Computed values

lutetium oxysulfide (P-3m1, trigonal) / HSE / theoretical least direct gap: 4.24 eV / theoretical band gap with spin-orbit coupling: 4.11 eV; vs measured: band gap 4.48 eV (powder, diffuse reflectance)